Calculated properties

* BeCN2 (R3m): DFT-HSE06 calculated energy gap 2.69 eV
* HgCdAsBr (Pmma): DFT-HSE06 calculated energy gap 1.97 eV
* AgZnVO4 (I-4): DFT-HSE06 calculated energy gap 3.67 eV
* GaPO4 (Cc): DFT-r2SCAN calculated energy gap 5.54 eV [measured: GaPO4 (P3121): band gap 7.1 eV]
* TbCrSe3 (Pnma): DFT-HSE06 (remark: 4f levels left out) calculated energy gap 0.67 eV
* NaLi(N3)2 (C2/m): DD-r2SCANH calculated energy gap 7.33 eV
* sodium lithium oxide (Na7LiO4) (R3m): GW (G0W0 from r2SCAN) calculated energy gap 4.66 eV
* Na7Pd4As (P3m1): DFT-r2SCAN calculated energy gap 0.00 eV
* Na2SiO3 (Cmc21): r2SCAN+rVV10 calculated energy gap 4.61 eV
* bismuth telluride (Bi2Te) (P4/nmm): r2SCAN+D4 calculated energy gap 0.00 eV
* barium gallium tantalum oxide (Ba2GaTaO6) (Fm-3m): DFT-HSE06 calculated energy gap 5.58 eV
* ScHO (P2_1/c): DFT-r2SCAN calculated energy gap 3.83 eV
* ZrNI (Cc): DFT-HSE06 calculated energy gap 2.24 eV
* cesium magnesium chloride (Cs2MgCl4) (Pnma): DFT-HSE06 calculated energy gap 6.52 eV
* potassium oxide (K2O2) (Cmce): DFT-r2SCAN calculated energy gap 2.95 eV
* K3InBr2Cl2 (Cmmm): DFT-HSE06 calculated energy gap 4.01 eV